Computed values

With PET-OMAD-S (machine-learned potential), we obtain for wurtzite InSb (started as wurtzite) an atomic volume of 35 Å³/atom. Measurements on InSb (F-43m) find a volume of 33.98 Å³/atom (diffraction). With PBE+D3(BJ), we obtain for zincite (ZnO) (+1.2% biaxial strain in the (0001) plane) an atomic volume of 12 Å³/atom. When unstrained ZnO (P63mc) is measured, the volume is 11.90 Å³/atom (293 K, diffraction). Calculations on ZnBeSe2 in P3m1 with PET-MAD-S 1.6 (machine-learned potential) yield an atomic volume of 20 Å³/atom. Calculations on BP in Fm-3m with PBE+D3 yield an atomic volume of 10 Å³/atom. As measured, BP (F-43m) has a volume of 11.68 Å³/atom (diffraction). With DFT-PBEsol, we obtain for cubic SnNb3 an atomic volume of 18 Å³/atom. Experiment gives SnNb3 (Pm-3n) a volume of 18.49 Å³/atom (diffraction). With DFT-PBEsol, we obtain for NaCl-type BaS an atomic volume of 32 Å³/atom. As measured, it has a volume of 32.58 Å³/atom (diffraction). With DFT-PBEsol, we obtain for LiI in Fm-3m an atomic volume of 26 Å³/atom. Experiment gives it a volume of 27.00 Å³/atom (diffraction). With DFT-PBEsol, we obtain for ordered W0.5Mo0.5 in P4/nmm an atomic volume of 16 Å³/atom.